Calculations on K$_{2}$PdSe$_{2}$ [Immm] with r2SCAN+rVV10 yield an average volume per atom of 26.5 A^3/atom. Calculations on HfCoH3 [Cmcm] with DFT-r2SCAN yield a largest atomic magnetic moment of 1.06 μ_B, a volume magnetization μ$_{0M}$ of 0.00 T, a magnitude of the spin polarization at the Fermi level of 0.0 % and a lowest energy among non-FM spin configurations, referenced to FM of -52 meV per magnetic atom. Calculations on CeMgN2 [R-3m] with DFT-HSE06 yield a computed direct gap E$_{g}$^dir of 2.68 eV. Calculations on WAlB MAB phase with DFT-r2SCAN yield an average volume per atom of 11.5 A^3/atom. With DFT-r2SCAN, we obtain for MnCoAs [Pnma] a formation energy from the elements of -0.25 eV/atom. With r2SCAN+rVV10, we obtain for Cs$_{2}$AgCuCl$_{5}$ [P4/mmm] a theoretical density of 3.95 g cm⁻³, a ΔE vs. competing phases of 4 meV atom⁻¹, a cohesive energy of 3.21 eV/atom and a density of states at the Fermi level of 0.07 per eV per atom. Calculations on Rh2CrSn [Fm-3m] with DFT-r2SCAN yield a net spin moment of 1.02 Bohr magnetons per atom. Calculations on Co$_{5}$(PO$_{4}$)$_{3}$ [P1] with DFT-r2SCAN yield a formation energy from the elements of -1.72 eV/atom. With DD-r2SCANH with spin-orbit coupling, we obtain for HfClF3 [I4mm] a DD-r²SCANH E$_{g}$(min. direct) − E$_{g}$(fundamental) of 0.00 eV. With DFT-r2SCAN, we obtain for Li$_{5}$Zn$_{2}$Ge$_{2}$ [P$\bar{3}$m1] (no spin) a theoretical density of 4.03 g cm⁻³, a cohesive energy of 2.44 eV/atom and a density of states at the Fermi level of 0.13 per eV per atom. With DFT-HSE06, we obtain for LiNbN2 [Pnma] a computed band gap of 1.89 eV. With DFT-HSE06, we obtain for perovskite KMgF$_{3}$ a net spin moment of 0.00 Bohr magnetons per atom. Calculations on LuInO$_{3}$ [Pnma] with DFT-HSE06 yield a computed band gap of 4.11 eV. With r2SCAN+rVV10, we obtain for NaCl-type NpTe a formation energy from the elements of -1.25 eV/atom. With r2SCAN+rVV10, we obtain for anti-CdCl2-type Cs$_{2}$O a computed direct gap E$_{g}$^dir of 2.19 eV. In experiments on it, the smallest direct gap is 2.2 eV (powder, 4.2 K, optical absorption). With DFT-r2SCAN, we obtain for NaFe$_{2}$As$_{2}$ [I4/mmm] a theoretical density of 4.85 g cm⁻³, a ΔE vs. competing phases of -11 meV atom⁻¹, a cohesive energy of 3.53 eV/atom and a density of states at the Fermi level of 0.15 per eV per atom.